Simulation summary

InGa3Al3As7 (space group R3m)
functional: DFT-r2SCAN
calculated band gap Eg: 0.85 eV

AuAlO2 (space group R3m)
functional: DFT-HSE06
calculated band gap Eg: 0.00 eV

HfPdAuAl (space group F-43m)
functional: DFT-HSE06
calculated band gap Eg: 0.00 eV

Cs2Tl2NiPdSe4 (space group Pmm2)
functional: DFT-HSE06
calculated band gap Eg: 1.06 eV

CsTlMg2Sb2 (space group P-3m1)
functional: TASK
calculated band gap Eg: 1.29 eV

NiAg2Cu2Ir2 (space group P1), P1 order with 68% unlike pairs
functional: DFT-HSE06
calculated band gap Eg: 0.00 eV

Pt2Cu3Al5 (space group P4/mmm)
functional: MS2
calculated band gap Eg: 0.00 eV

BaMgAg2Nb2O8 (space group P-3), in the BaMgAg2As2O8 lattice
functional: B1WC
calculated band gap Eg: 3.86 eV

Nb5Sn (space group Cmmm)
functional: DFT-PBEsol
calculated band gap Eg: 0.00 eV

C30H20 (space group P-1)
functional: HSE06+D3
calculated band gap Eg: 2.15 eV

Ti2Cu3 (space group P4/nmm), +2.25% shear strain between [100] and [001]
functional: DFT-HSE06
calculated band gap Eg: 0.00 eV

IrPtNi4Al6 (space group I4mm)
functional: HSEsol
calculated band gap Eg: 0.00 eV

SnMo3SSe7 (space group Pm), in the VMo3SSe7 lattice
functional: r2SCAN-L
calculated band gap Eg: 0.00 eV

Lu2VNiO6 (space group R-3)
functional: DFT-HSE06
calculated band gap Eg: 2.62 eV

KMgBiI6 (space group P312), (0001) plane strained biaxially by +1%
functional: PBEsol+D3(BJ)
calculated band gap Eg: 2.80 eV

MoPtSe3Te (space group Cm), at 1.5 GPa
functional: r2SCAN+rVV10
calculated band gap Eg: 0.00 eV

MgY2HfO6 (space group R3)
functional: DD-r2SCANH
calculated band gap Eg: 7.50 eV

C12H20CoN2O12 (space group C2/m), at 2 GPa
functional: optB88-vdW
calculated band gap Eg: 0.55 eV

BaRhO6I (space group P312), at 10 GPa
functional: TASK
calculated band gap Eg: 2.55 eV

Ce2MoO6 (space group I-42m)
functional: rMS-RPBEl
calculated band gap Eg: 0.00 eV

Nb4Ru4CN3 (space group Pmm2)
functional: DFT-r2SCAN
calculated band gap Eg: 0.00 eV

ordered Ta1.5Nb0.5O5 (space group Cm), (001) plane strained biaxially by +0.8%
functional: GW (G0W0 from r2SCAN)
calculated band gap Eg: 3.17 eV

TiTaCu5Pt (space group Pmm2)
functional: HISS
calculated band gap Eg: 0.00 eV

Cs4CdBi2Cl12 (space group R-3m)
functional: WC
calculated band gap Eg: 2.83 eV
experimental value: optical gap 3.33 eV (powder, diffuse reflectance)